Cs2AgAu intermetallic (No. 225) was studied in r²SCAN, where its E_f equals -0.1 eV per atom.

CoO7Si2Sr2 (No. 113) was studied in r²SCAN, where its E_f equals -2.9 eV per atom.

As2Ba4O (No. 64) was studied in r2SCANh, where its E_f equals -1.8 eV per atom.

Cs2NaCd3 intermetallic (No. 194) (without spin polarization) was studied in r²SCAN, where its E_f equals 0.0 eV per atom.

Li4Fe3RuO8 (Pm) was studied in r2SCAN+U, where its E_f equals -1.8 eV per atom.

Within r2SCAN+rVV10, H4O4Si (No. 88) is found to have an E_f of -1.7 eV per atom. In the lab, H4O4Si (phase not stated) shows a formation enthalpy of -1481.1 kJ/mol (298 K).

lead mercury fluoride (PbHgF3) (No. 164) was studied in HSE06, where its E_f equals -1.9 eV per atom.

Within r²SCAN, ScRh2In intermetallic (No. 225) is found to have an E_f of -0.9 eV per atom.

NiSi3P4 (C2) was studied in PBE, where its E_f equals -0.2 eV per atom.

Within r2SCAN+rVV10, ordered Rb0.5K1.5PtTe2 (No. 8) is found to have an E_f of -0.9 eV per atom.

Ti4Fe3Cu intermetallic (No. 229) was studied in r²SCAN, where its E_f equals -0.2 eV per atom.

enargite-type Cu3S4Sb was studied in HSEsol, where its E_f equals -0.3 eV per atom. In experiments on Cu3S4Sb (I-42m), the formation enthalpy is -248 kJ/mol (powder, 298 K, EMF).

molybdenum cobalt boride (MoCoB) (No. 62) was studied in PBE, where its E_f equals -0.4 eV per atom.

lutetium ruthenium boride (LuRu2B2) (No. 139) was studied in r²SCAN, where its E_f equals -0.5 eV per atom.

thallium manganese chloride (TlMnCl4) (No. 148) was studied in r2SCAN+U+rVV10, where its E_f equals -1.2 eV per atom.

ScTiGa intermetallic (No. 194) was studied in PBE, where its E_f equals -0.4 eV per atom.

platinum bromide (PtBr4) (No. 217) was studied in r2SCAN+rVV10, where its E_f equals -0.2 eV per atom. When PtBr4 (Pbca) is measured, the formation enthalpy is -37.4 kcal/mol, or -0.324 eV/atom (298 K).

calcium promethium oxide (CaPm2O4) (No. 55) was studied in r²SCAN, where its E_f equals -3.5 eV per atom.

Fe2LiO6Sb (No. 31) was studied in r2SCAN+U, where its E_f equals -1.8 eV per atom.

AlBO3 (No. 33) was studied in r²SCAN, where its E_f equals -2.9 eV per atom.

Within r²SCAN, lead iron sulfide (PbFe4S7) (No. 1) is found to have an E_f of -0.5 eV per atom.

potassium vanadium oxide (KVO2) (No. 122) was studied in r2SCAN+U, where its E_f equals -2.2 eV per atom.

La8Ru4I3 (R-3m) was studied in r2SCAN+rVV10, where its E_f equals -0.7 eV per atom.

copper scandium sulfide (CuScS2) (No. 156) was studied in r2SCAN+D3, where its E_f equals -1.5 eV per atom.

Within r²SCAN, CuSi4P3 (Pmm2) is found to have an E_f of -0.2 eV per atom.

Within PBE, Zr3B4Cl2 (P-3m1) is found to have an E_f of -1.2 eV per atom.

Within r²SCAN, fcc Pr is found to have an E_f of 0.0 eV per atom.

AcPt (Pnma) was studied in PBE, where its E_f equals -1.1 eV per atom.

cesium gold lead germanide (Cs3AuPb2Ge2) (No. 59) was studied in r2SCAN+rVV10, where its E_f equals -0.3 eV per atom.

LiZnN (F-43m) was studied in HSE06, where its E_f equals -0.3 eV per atom. When it is measured, the formation enthalpy is -137 kJ/mol, or -0.475 eV/atom (powder, high-temperature oxide melt drop solution calorimetry).

Within r2SCAN+rVV10, Br4H8N2 (No. 139) is found to have an E_f of -0.5 eV per atom.

Within r²SCAN, tetragonal FLaO is found to have an E_f of -4.2 eV per atom. In the lab, FLaO (R-3m) shows a formation enthalpy of -1211 kJ/mol (powder, 298 K, oxide melt drop solution calorimetry).